compound & space group & system & method & result & experimental value \\
\hline
SrCm2HfO6 & P21 & - & DFT (r2SCAN) & volume 15 Å³ per atom & - \\
KLi2CrF6 & P4mm & - & r2SCAN+U & energy of formation -3.1 eV per atom & - \\
Cu₂CoO₄ & P1̄ & - & DFT (r2SCAN) & largest atomic moment 0.50 μB; magnetisation 0.00 T; size of the spin polarisation at Fermi level 0.0 %; lead of parallel spins over the best other order -7 meV per magnetic atom & - \\
double perovskite Sr₂CoIrO₆ & I4/m & - & DFT (r2SCAN) & largest atomic moment 2.80 μB; magnetisation 0.58 T; size of the spin polarisation at Fermi level 100 %; lead of parallel spins over the best other order 56 meV per magnetic atom & - \\
Na2Tl4PbBi & I4/mmm & - & DFT (PBEsol) & energy of formation -0.1 eV per atom & - \\
ZnBeSiO₄ & I2₁2₁2₁ & - & DFT (r2SCAN) & energy of formation -2.6 eV per atom & - \\
N₂IO₆Br & C2 & - & r2SCAN+D4 & net moment 0.0 μB per atom & - \\
iron(II,III) oxide (Fe₃O₄) & Imma & transition: Curie & r2SCAN+U fit to orders, Monte Carlo & Curie temperature by the fit to orders 681 K & Fe3O4 (Fd-3m): Curie temperature = 858 K \\
CrNiAs & P6̄2m & - & DFT (r2SCAN) & bulk modulus 138 GPa & - \\
NaPt₂IO₈ & C2/m & - & DFT (r2SCAN) & volume 13 Å³ per atom & - \\
TiPt2 & Cmmm & - & DFT (PBE) & density 15.66 g/cm³; energy above competing phases 52 meV/atom; cohesive energy 6.32 eV/atom; states at Fermi level 0.81 per eV per atom & - \\
RbTaS₃ & Pna2₁ & - & r2SCAN+rVV10 & energy of formation -1.3 eV per atom & - \\
GaCr3Se6 & P31m & - & DFT (PBE) & computed band gap 0.0 eV & - \\
NaN3 & R-3m & - & DFT (PBE) & bulk modulus 25 GPa & NaN3 (C2/m): bulk modulus = 17.56 GPa (equation of state) \\
Li₃FePtO₅ & C2/m & - & r2SCAN+U & net moment 0.0 μB per atom & - \\
K2AlF5 & P4/mmm & - & r2SCAN+rVV10 & computed band gap 7.4 eV & - \\
Cs₂MnS₂ & Ibam & - & DFT (PBE) & volume 33 Å³ per atom & volume = 33.54 Å³/atom (diffraction) \\
Cr₃Ir₄O₁₄ & Pnnm & - & r2SCAN+U & computed band gap 0.0 eV & - \\
S8I & P-1 & - & r2SCAN+rVV10 & computed band gap 2.2 eV & - \\
BaBeSiO₄ & P6₃ & - & hybrid DFT (HSE06) & computed least direct gap 6.60 eV & - \\
LiZn₂AlS₄ & I4̄ & - & the Wannier-Mott model (on r2SCAN's masses and permittivity) & computed binding energy of the exciton that the optical gap counts 0.11 eV & - \\
EuNiIr & P4122 & - & DFT (r2SCAN) & computed band gap 0.0 eV & - \\
Cs₁₂S₅F₂ & C2/m & - & DFT (PBE) & volume 46 Å³ per atom & - \\
Ag₂P₂O₇ & C2/m & - & DFT (r2SCAN) & volume 13 Å³ per atom & - \\
SrAgSb & P63/mmc & no spin & DFT (r2SCAN) & volume 29 Å³ per atom & SrAgSb (P63/mmc): volume = 27.93 Å³/atom (diffraction) \\
LuAl₃C₃ & P6₃/mmc & - & r2SCAN+D3 & energy of formation -0.5 eV per atom & - \\
EuTl₃ & Pm3̄m & - & DFT (r2SCAN) & density 11.13 g/cm³; energy above competing phases -13 meV/atom; cohesive energy 2.45 eV/atom; states at Fermi level 0.64 per eV per atom & - \\
Cu4O3 & I41/amd & - & r2SCAN+rVV10 & net moment 0.0 μB per atom & - \\
Bi₄O₅S & Pmn2₁ & - & r2SCAN+rVV10 & net moment 0.0 μB per atom & - \\
NaMnP & Pnma & - & r2SCAN+rVV10 & density 3.42 g/cm³; energy above competing phases 77 meV/atom; cohesive energy 3.34 eV/atom & NaMnP (Cu2Sb type, P4/nmm): density = 3.13 g/cm³ (measured density) \\
LiNi₂H₃ & P3₁12 & - & DFT (r2SCAN) & net moment 0.0 μB per atom & - \\
ZrF4 & P21/c & - & r2SCAN0 & volume 12 Å³ per atom & ZrF4 (P42/m): volume = 12.04 Å³/atom (293 K, diffraction) \\